{"compound": "1T-NbS2", "system": "selenium-on-sulfur substitution (SeS), 12.5% Se-doped", "method": "r2SCAN+D3(BJ)-ATM", "average DOS within approximately ±0.4 eV of the Fermi level [states/eV per atom]": 0.521}
{"compound": "ZrRuNiIn", "space_group": "F-43m", "system": "V substituting for Zr, 1 in 8", "method": "DFT-r2SCAN", "average DOS within approximately ±0.4 eV of the Fermi level [states/eV per atom]": 0.702}
{"compound": "NbW4Mo", "space_group": "Amm2", "system": "Ta substituting for Nb, 1 in 6", "method": "DFT-HSE06", "average DOS within approximately ±0.4 eV of the Fermi level [states/eV per atom]": 0.328}
{"compound": "SrZnSi", "space_group": "P63/mmc", "system": "Ge substituting for Si, 1 in 8", "method": "DFT-PBEsol", "substitution energy [eV]": -0.28}
{"compound": "Sc2SnS4", "space_group": "P4/mmm", "method": "PET-OMat-S (machine-learned potential)", "elastic stiffness constant C44 [GPa]": 26.41, "ν (Hill average)": 0.254}
{"compound": "Ba2PbPdO4", "space_group": "I4/mmm", "method": "DFT-PBEsol", "V/N [Å^3/atom]": 17.2}
{"compound": "AuPO4", "space_group": "C2/c", "system": "platinum-on-gold substitution (PtAu), substituted fraction x = 1/6", "method": "r2SCAN+rVV10", "total magnetization of the cell [μ_B]": 1, "largest on-site spin moment [μ_B]": 0.497}
{"compound": "GaAl2PSb2", "space_group": "P3m1", "system": "sulfur-on-phosphorus substitution (SP) (next to 3 Al and 1 Ga), substituted fraction x = 1/6", "method": "r2SCAN+D3(BJ)", "remark": "doubtful", "total magnetization of the cell [μ_B]": 0.375, "largest on-site spin moment [μ_B]": 0.037}
{"compound": "BaYNO (100)", "space_group": "Pca2_1", "system": "10.7 Å thick film", "method": "HISS", "E_vac − E_CBM [eV]": 1.14}
{"compound": "Y2Cu2Te", "space_group": "P-6m2", "method": "rVV10", "average DOS within approximately ±0.4 eV of the Fermi level [states/eV per atom]": 0.645}
{"compound": "MoVSe2Te2", "space_group": "Pm", "system": "two-dimensional crystal, 2-layer-thick film", "method": "v2-sregTM", "calculated E_gap [eV]": 0.00}
{"compound": "TiMoSe4", "system": "arsenic-on-selenium substitution (AsSe) (next to 1 Mo and 2 Ti) in a sheet, 6.25% As-doped", "method": "DFT-PBEsol", "average DOS within approximately ±0.4 eV of the Fermi level [states/eV per atom]": 0.603}
{"compound": "In3Sb2", "space_group": "P-3m1", "system": "(10-10) surface, 8.5 Å film", "method": "DFT-r2SCAN", "average DOS within approximately ±0.2 eV of the Fermi level [states/eV per atom]": 0.384}
{"compound": "Sc3NiAl5", "space_group": "P31m", "system": "neutral argon interstitial defect (Ar(i)), pure-element reservoirs, 27-atom supercell", "method": "SevenNet-0 (machine-learned potential)", "energy of formation [eV]": 2.94}
{"compound": "K5AuP2", "space_group": "P6_3/mmc", "system": "cesium-on-potassium substitution (CsK) (next to 7 K and 4 P), substituted fraction x = 1/30", "method": "DFT-HSE06", "calculated largest E_g near the Fermi energy [eV]": 1.081, "calculated E_LUMO − E_HOMO [eV]": 1.081}
{"compound": "BaEr2NiO5", "space_group": "Immm", "method": "TASK", "largest on-site spin moment [μ_B]": 2.845, "expt.": "ordered moment = 7.9 μB (for Er, 4 K, neutron powder diffraction)"}
{"compound": "TiNb2C (10-10)", "space_group": "P6_3/mmc", "system": "10.6 Å thick film", "method": "DFT-PBEsol", "workfunction [eV]": 3.54}
{"compound": "Ta5Mo3 (110)", "space_group": "P4/mmm", "system": "4.5 Å thick film", "method": "DFT-HSE06", "average DOS within approximately ±0.2 eV of the Fermi level [states/eV per atom]": 0.759}
{"compound": "ZrCu9Zn2", "space_group": "C2/m", "system": "neutral zinc antisite on the copper site (ZnCu) (site 3 of 3), pure-element reservoirs, 36-atom supercell", "method": "DFT-HSE06", "remark": "doubtful: it includes the strain energy of another functional's geometry", "energy of formation [eV]": -0.23}
{"compound": "K3H2F (100)", "space_group": "Immm", "system": "7.7 Å thick film", "method": "SevenNet-l3i5 (machine-learned potential)", "surface energy γ [J m⁻²]": 0.39}
{"compound": "W3MoS2Se4Te2", "space_group": "P3m1", "system": "As substituting for Se (site 3 of 4), 1 in 12", "method": "HSE06+D3(BJ)", "remark": "doubtful", "total magnetization of the cell [μ_B]": 0.500, "largest on-site spin moment [μ_B]": 0.107}
{"compound": "NbW3S6Se2", "space_group": "P-6m2", "system": "neutral sulfur vacancy (VS) (site 1 of 3), 36-atom host supercell", "method": "r2SCAN+rVV10", "average outward displacement of the defect's nearest neighbors [angstrom]": -0.024, "largest atomic shift in the host crystal [angstrom]": 0.050}
{"compound": "W2Si", "space_group": "Fddd", "system": "(010) surface, 8.4 Å film", "method": "HISS", "calculated E_gap [eV]": 0.00}
{"compound": "palmierite-type Sr3V2O8", "system": "molybdenum-on-vanadium substitution (Mo(V)), substituted fraction x = 1/4", "method": "DFT-r2SCAN", "remark": "doubtful: two programs disagree under PBEsol", "largest on-site spin moment [μ_B]": 0.678}